Compound, Space group, System, Functional, Volume per atom [A^3/atom], experiment
barium nickel oxide Ba3NiO4, "R-3c, #167", uniaxial strain ε = +1.2% along [11-20], DFT-PBEsol, 17.9, -
orthorhombic TaLaO4, -, -, DFT-HSE06, 13.7, volume 13.72 Å³/atom (diffraction)